Simulation summary

Calculations on tetragonal TaCo2Ni (space group P4/mmm) with r2SCAN meta-GGA yield a maximum local moment m_max of 0.64 μB, a saturation magnetization of 0.22 T, a magnitude of the spin polarisation P at the Fermi energy of 85 % and an energy of the lowest non-ferromagnetic order relative to the ferromagnetic state of 64 meV per magnetic atom.
With r2SCAN meta-GGA, we obtain for orthorhombic CrAl6 (space group Cmcm) a maximum local moment m_max of 1.67 μB, a saturation magnetization of 0.00 T, a magnitude of the spin polarisation P at the Fermi energy of 0.0 % and an energy of the lowest non-ferromagnetic order relative to the ferromagnetic state of -9 meV per magnetic atom.
With r²SCAN+U+rVV10, we obtain for triclinic HgFe12O13Cl12 (space group P-1) (remark: the magnetic order is undecided) a maximum local moment m_max of 3.93 μB, a saturation magnetization of 0.16 T and an energy of the lowest non-ferromagnetic order relative to the ferromagnetic state of -96 meV per magnetic atom.
Calculations on rhombohedral LaCdI (space group R-3m) with r²SCAN+rVV10 (remark: the magnetic order is undecided) yield a maximum local moment m_max of 0.20 μB, a saturation magnetization of 0.07 T, a magnitude of the spin polarisation P at the Fermi energy of 17 % and an energy of the lowest non-ferromagnetic order relative to the ferromagnetic state of -0.1 meV per magnetic atom.
Calculations on orthorhombic FeCo3Ni2 (space group Pmm2) with GGA-PBE yield a maximum local moment m_max of 2.67 μB, a saturation magnetization of 1.55 T, a magnitude of the spin polarisation P at the Fermi energy of 69 % and an energy of the lowest non-ferromagnetic order relative to the ferromagnetic state of 63 meV per magnetic atom.
With GGA-PBE, we obtain for hexagonal ThUAl6 (space group P-6m2) a maximum local moment m_max of 2.20 μB, a saturation magnetization of 0.00 T, a magnitude of the spin polarisation P at the Fermi energy of 0.0 % and an energy of the lowest non-ferromagnetic order relative to the ferromagnetic state of -19 meV per magnetic atom.
Calculations on cubic Co15Ni8B6 (space group Fm-3m) with r2SCAN meta-GGA yield a maximum local moment m_max of 2.24 μB, a saturation magnetization of 1.09 T, a magnitude of the spin polarisation P at the Fermi energy of 36 % and an energy of the lowest non-ferromagnetic order relative to the ferromagnetic state of 33 meV per magnetic atom.
With r2SCAN meta-GGA, we obtain for tetragonal USn2Bi (space group P4/mmm) a maximum local moment m_max of 2.62 μB, a saturation magnetization of 0.00 T, a magnitude of the spin polarisation P at the Fermi energy of 0.0 % and an energy of the lowest non-ferromagnetic order relative to the ferromagnetic state of -130 meV per magnetic atom.
Calculations on tetragonal UPoO (space group P4/nmm) with r2SCAN meta-GGA (remark: the magnetic order is undecided) yield a maximum local moment m_max of 1.77 μB, a saturation magnetization of 0.32 T, a magnitude of the spin polarisation P at the Fermi energy of 70 % and an energy of the lowest non-ferromagnetic order relative to the ferromagnetic state of 0.0 meV per magnetic atom.
Calculations on hexagonal CaTc3Co3P4 (space group P-6m2) with r2SCAN meta-GGA yield a maximum local moment m_max of 0.20 μB, a saturation magnetization of 0.05 T, a magnitude of the spin polarisation P at the Fermi energy of 19 % and an energy of the lowest non-ferromagnetic order relative to the ferromagnetic state of 5 meV per magnetic atom.
With r²SCAN+rVV10, we obtain for trigonal La4Th2C3 (space group P-3m1) a maximum local moment m_max of 0.04 μB, a saturation magnetization of 0.04 T and a magnitude of the spin polarisation P at the Fermi energy of 33 %.
Calculations on rhombohedral LiBa2Ir3 (space group R-3m) with GGA-PBE yield a maximum local moment m_max of 0.37 μB, a saturation magnetization of 0.00 T, a magnitude of the spin polarisation P at the Fermi energy of 0.0 % and an energy of the lowest non-ferromagnetic order relative to the ferromagnetic state of -1 meV per magnetic atom.
With r2SCAN meta-GGA, we obtain for orthorhombic FeCo2Sn3 (space group Cmmm) a maximum local moment m_max of 2.79 μB, a saturation magnetization of 0.00 T, a magnitude of the spin polarisation P at the Fermi energy of 0.0 % and an energy of the lowest non-ferromagnetic order relative to the ferromagnetic state of -17 meV per magnetic atom.
With r2SCAN meta-GGA, we obtain for trigonal Co2NiGa3 (space group P-3m1) a maximum local moment m_max of 0.95 μB, a saturation magnetization of 0.31 T, a magnitude of the spin polarisation P at the Fermi energy of 17 % and an energy of the lowest non-ferromagnetic order relative to the ferromagnetic state of 27.8 meV per magnetic atom.
Calculations on cubic YbPdSb (space group F-43m) with r²SCAN+rVV10 yield a maximum local moment m_max of 0.48 μB, a saturation magnetization of 0.00 T, a magnitude of the spin polarisation P at the Fermi energy of 0.0 % and an energy of the lowest non-ferromagnetic order relative to the ferromagnetic state of -2 meV per magnetic atom. As measured, YbPdSb (F-43m) has an ordered moment of 1.3 μB (for Yb, 0.05 K, 170Yb Mössbauer spectroscopy).
Calculations on orthorhombic FeOF (space group Pmmn) with r²SCAN+rVV10 yield a maximum local moment m_max of 3.83 μB, a saturation magnetization of 0.00 T and an energy of the lowest non-ferromagnetic order relative to the ferromagnetic state of -195 meV per magnetic atom. Experimentally, FeOF (P42/mnm) has an ordered moment of 4.8 μB (for Fe, 4.2 K).
Calculations on monoclinic CsPdSi (space group C2/m) with r2SCAN meta-GGA yield a maximum local moment m_max of 0.06 μB, a saturation magnetization of 0.02 T, a magnitude of the spin polarisation P at the Fermi energy of 58 % and an energy of the lowest non-ferromagnetic order relative to the ferromagnetic state of 14 meV per magnetic atom.
With r2SCAN meta-GGA, we obtain for Ba2CuNiN2 (space group P21/c) a maximum local moment m_max of 0.68 μB, a saturation magnetization of 0.09 T, a magnitude of the spin polarisation P at the Fermi energy of 97 % and an energy of the lowest non-ferromagnetic order relative to the ferromagnetic state of 6 meV per magnetic atom.
Calculations on tetragonal BaSc6Sb4 (space group I4/mmm) with GGA-PBE yield a maximum local moment m_max of 0.39 μB, a saturation magnetization of 0.00 T, a magnitude of the spin polarisation P at the Fermi energy of 0.0 % and an energy of the lowest non-ferromagnetic order relative to the ferromagnetic state of -1.6 meV per magnetic atom.
With r²SCAN+U, we obtain for monoclinic NaNi3O6 (space group Cm) (remark: the magnetic order is undecided) a maximum local moment m_max of 0.91 μB, a saturation magnetization of 0.10 T and an energy of the lowest non-ferromagnetic order relative to the ferromagnetic state of 0.0 meV per magnetic atom.
With r2SCAN meta-GGA, we obtain for GdMg2 (space group P63/mmc) a maximum local moment m_max of 7.78 μB, a saturation magnetization of 1.27 T, a magnitude of the spin polarisation P at the Fermi energy of 33 % and an energy of the lowest non-ferromagnetic order relative to the ferromagnetic state of 20 meV per magnetic atom.
With r2SCAN meta-GGA, we obtain for AuBe5-type ZrNi5 a maximum local moment m_max of 0.70 μB, a saturation magnetization of 0.25 T, a magnitude of the spin polarisation P at the Fermi energy of 61 % and an energy of the lowest non-ferromagnetic order relative to the ferromagnetic state of 63 meV per magnetic atom.
With r²SCAN+rVV10, we obtain for rhombohedral Ca3La8N9H2 (space group R3m) a maximum local moment m_max of 0.09 μB, a saturation magnetization of 0.02 T and a magnitude of the spin polarisation P at the Fermi energy of 8 %.
Calculations on monoclinic Cs3GdO3 (space group C2/m) with r2SCAN meta-GGA yield a maximum local moment m_max of 6.78 μB, a saturation magnetization of 0.00 T and an energy of the lowest non-ferromagnetic order relative to the ferromagnetic state of -1 meV per magnetic atom.
Calculations on cubic Co2VSi (space group F-43m) with r2SCAN meta-GGA (remark: the magnetic order is undecided) yield a maximum local moment m_max of 1.80 μB, a saturation magnetization of 0.42 T and a magnitude of the spin polarisation P at the Fermi energy of 34 %.
Calculations on VNi2Pt7 (space group Pm) with r2SCAN meta-GGA (remark: the magnetic order is undecided) yield a maximum local moment m_max of 1.46 μB, a saturation magnetization of 0.00 T, a magnitude of the spin polarisation P at the Fermi energy of 0.0 % and an energy of the lowest non-ferromagnetic order relative to the ferromagnetic state of -15.1 meV per magnetic atom.
Calculations on orthorhombic Co2Ni3Al4 (space group Cmmm) with r2SCAN meta-GGA yield a maximum local moment m_max of 2.09 μB, a saturation magnetization of 0.38 T, a magnitude of the spin polarisation P at the Fermi energy of 25 % and an energy of the lowest non-ferromagnetic order relative to the ferromagnetic state of 5 meV per magnetic atom.
Calculations on hexagonal BaLaAu (space group P6_3mc) with r²SCAN+rVV10 yield a maximum local moment m_max of 0.05 μB, a saturation magnetization of 0.02 T and a magnitude of the spin polarisation P at the Fermi energy of 27 %.
With GGA-PBE, we obtain for tetragonal ReMn2Ni3 (space group P4/mmm) a maximum local moment m_max of 3.13 μB, a saturation magnetization of 0.00 T, a magnitude of the spin polarisation P at the Fermi energy of 0.0 % and an energy of the lowest non-ferromagnetic order relative to the ferromagnetic state of -376 meV per magnetic atom.
With r2SCAN meta-GGA, we obtain for monoclinic BaCuB2O5 (space group C2) (remark: the magnetic order is undecided) a maximum local moment m_max of 0.67 μB, a saturation magnetization of 0.10 T and an energy of the lowest non-ferromagnetic order relative to the ferromagnetic state of 0.0 meV per magnetic atom.
With r2SCAN meta-GGA, we obtain for orthorhombic SmTc2B2 (space group Fddd) (remark: 4f moments left out) a maximum local moment m_max of 0.36 μB, a saturation magnetization of 0.16 T, a magnitude of the spin polarisation P at the Fermi energy of 12 % and an energy of the lowest non-ferromagnetic order relative to the ferromagnetic state of 10 meV per magnetic atom.
With r2SCAN meta-GGA, we obtain for orthorhombic PrCo2In (space group Pmma) (remark: 4f moments left out; the magnetic order is undecided) a maximum local moment m_max of 2.03 μB, a saturation magnetization of 0.55 T, a magnitude of the spin polarisation P at the Fermi energy of 5 % and an energy of the lowest non-ferromagnetic order relative to the ferromagnetic state of 2 meV per magnetic atom.